Computed values

According to PET-OMAD-S (machine-learned potential), Au3Mg (Pm-3m) has a volume of 16.8 Å³/atom. In experiments on Au3Mg (Cmcm), the volume is 16.92 Å³/atom (diffraction).
At the SCAN level, TlGaBi2 (P4/mmm) shows a density of states within about 0.2 eV of the Fermi level of 0.424 states/eV per atom.